First-principles data

TlCdSbTe3 (space group Cc); HSE06 hybrid DFT; calculated smallest direct gap: 1.20 eV
TlBiOF2 (space group Pnma); HSE06 hybrid DFT; calculated smallest direct gap: 3.88 eV
HgAl2S4 (space group I-4); a fit to the RPA's screening (on r2SCAN's bands); range-separation parameter μ: 1.23 Å⁻¹
MgFeF6 (space group P-1); r2SCAN+U (remark: the magnetic order is undecided); largest site-resolved magnetic moment: 3.32 μ_B; μ_0M_s: 0.00 T; E(lowest non-FM order) − E(FM): -1 meV per magnetic atom
NaLaHf2O6 (space group Fm-3m); r2SCAN+rVV10; atomic volume: 13.6 Å³ per atom
L12 TiPd3 (space group Pm-3m); the RPA on formation and cohesion (on PBEsol's orbitals) (remark: from hcp Ti); RPA energy of formation ΔEf: -0.68 eV atom⁻¹ [experimental value: TiPd3 (P63/mmc): formation enthalpy = -260 kJ/mol (powder, direct synthesis calorimetry)]
Li2FeCrO4 (space group C2/m); r2SCAN+U; net spin moment: 0.25 Bohr magnetons per atom
Cr2VO6 (space group C2/m); r2SCAN+U; atomic volume: 9.7 Å³ per atom
KCrF4 (space group Cmc21); DFT (PBE); atomic volume: 15.4 Å³ per atom
calcium ferrate(IV) (space group R-3c); r2SCAN+U; largest site-resolved magnetic moment: 3.48 μ_B; μ_0M_s: 0.87 T; absolute value of the spin polarization at EF: 100 %; E(lowest non-FM order) − E(FM): 10.6 meV per magnetic atom [experimental value: CaFeO3 (Pnma): ordered moment = 3.5 μB (for Fe, the larger of two Fe moments, in a spiral model, at 15 K, by neutron diffraction, on a powder)]
MgFeCl4 (space group Fdd2); a study of an altermagnet's splitting in HSE06 (with r2SCAN+U's k-mesh correction) (remark: from a coarse k-mesh); HSE06-calculated average altermagnetic (AM) splitting of opposite-spin bands: 0.033 eV
LaRu2Ge2 (space group I4/mmm); r2SCAN meta-GGA; bulk modulus B: 124 GPa
Pt5C2O2Cl10 (space group Cm); r2SCAN+D4; calculated band gap: 1.59 eV
MgV2Te2Se (space group Ama2); r2SCAN+rVV10; heat of formation: -0.86 eV atom⁻¹
Na2Tl10O5Cl2 (space group P2/m); r2SCAN+rVV10; net spin moment: 0.00 Bohr magnetons per atom
europium borate (space group R-3c); r2SCAN meta-GGA; heat of formation: -2.96 eV atom⁻¹
LiSrScF6 (space group P321); DD-r2SCANH with spin-orbit coupling; calculated band gap: 12.96 eV
yttrium nickelate (space group R-3); r2SCAN+U+rVV10; calculated band gap: 0.28 eV
Ca3YSb3 (space group R3c); r2SCAN+rVV10; calculated density: 4.63 g/cm3; energy above the convex hull of competing phases: -29 meV atom⁻¹; E_coh: 4.07 eV atom⁻¹
Tl2PbHfS4 (space group C2/c); HSE06 hybrid DFT; calculated smallest direct gap: 2.34 eV
Fr2TiF6 (space group R-3m); HSE06 hybrid DFT; net spin moment: 0.00 Bohr magnetons per atom
KSnAs (space group P6_3mc); optB86b-vdW; atomic volume: 31.6 Å³ per atom [experimental value: volume = 31.21 Å³/atom (diffraction)]
V4WGaC4 (space group P-6m2), no spin; r2SCAN meta-GGA; atomic volume: 10.4 Å³ per atom
LiCoSbO4 (space group P21/m); r2SCAN+U; largest site-resolved magnetic moment: 2.47 μ_B; μ_0M_s: 0.00 T; E(lowest non-FM order) − E(FM): -40 meV per magnetic atom
Cs2LiLuF6 (space group Fm-3m); DFT (PBE); atomic volume: 17.7 Å³ per atom
Fe3Se4Br (space group Pmn21); r2SCAN+rVV10; heat of formation: -0.12 eV atom⁻¹
ScNbGa (space group P4/nmm); DFT (PBE); atomic volume: 19.5 Å³ per atom
Tc3P (space group I-4); r2SCAN meta-GGA; net spin moment: 0.00 Bohr magnetons per atom
O3-NaScO2; PBE0; atomic volume: 11.7 Å³ per atom [experimental value: volume = 11.77 Å³/atom (diffraction)]
Cs2LiAuI6 (space group I4/mmm); r2SCAN+rVV10; heat of formation: -1.00 eV atom⁻¹
BiCuS2 (space group Cmc2_1); HSE06 hybrid DFT; calculated band gap: 1.33 eV [experimental value: BiCuS2 (Pnma): band gap = 1.65 eV (approximate value)]
silicane (SiH) (space group P-3m1); HSE06 hybrid DFT; calculated band gap: 2.81 eV